aluminum arsenide (AlAs) by DFT (r2SCAN) => ΔEf -0.63 eV/atom; vs experimental value: formation enthalpy = -0.629 eV/atom
Ti6Cu8O3 (P-3), (0001) surface by DFT (r2SCAN) => surface energy 1.36 J/m^2
strontium zinc oxide (SrZnO2) (#152) by DD-r²SCANH with spin-orbit coupling => calculated Eg 5.08 eV; vs experimental value: SrZnO2 (Pnma): band gap = 3.95 eV (nanostructure, optical absorption edge)
KNbO2 (R-3m), (01-12) surface by DFT (r2SCAN) (remark: perhaps lowered by a distortion) => surface energy 0.39 J/m^2
YPd5Bi2 (I4/mmm) by r²SCAN, from the Fermi surface => mean plasma frequency 3.99 eV
La3GdW6O24 (#1) by HSEsol => calculated Eg 5.32 eV
calcium chromate (CaCrO4) (#141) by r²SCAN+rVV10 => average surface energy γ_avg of the Wulff particle 0.59 J/m^2, percentage of total facet area from the dominant form in the equilibrium morphology 59 %, degree of flatness of the equilibrium particle shape 1, elongation of the equilibrium crystal shape 1.57, equilibrium morphology sphericity 0.86, 5 nm particle formation energy -2.494 eV/atom
W8C7 (P-6m2) by DFT (r2SCAN) => magnetic moment 0.00 Bohr magnetons per atom
La2NS (#227) by DFT (r2SCAN) => crystallographic density Dx 6.15 g/cm³, decomposition energy ΔEd (compound minus competing phases) 10 meV atom⁻¹, cohesive energy 5.89 eV/atom, N(EF) 0.32 per eV per atom
Sr3SnSe4 (Cmmm) by hybrid DFT (HSE06) => calculated direct gap Eg^dir 2.45 eV, calculated band gap including spin-orbit coupling 2.40 eV
LiSrCdAsS (#164) by DD-RSH-CAM with spin-orbit coupling => calculated Eg 2.14 eV
MnPtSi (Pnma), (210) surface by DFT (r2SCAN) => work function φ 4.82 eV
Mg4Rh7Ge6 (#229) by DFT (r2SCAN) => mean atomic volume 15.5 Å³/atom
YBi3O6 (#206) by hybrid DFT (HSE06) => calculated Eg 3.57 eV
LaAlN2 (#14) by DFT (r2SCAN) => magnetic moment 0.00 Bohr magnetons per atom
La2Mn3RhP4 (#115) by DFT (r2SCAN) => shear elastic modulus 33 GPa, Young's modulus 87 GPa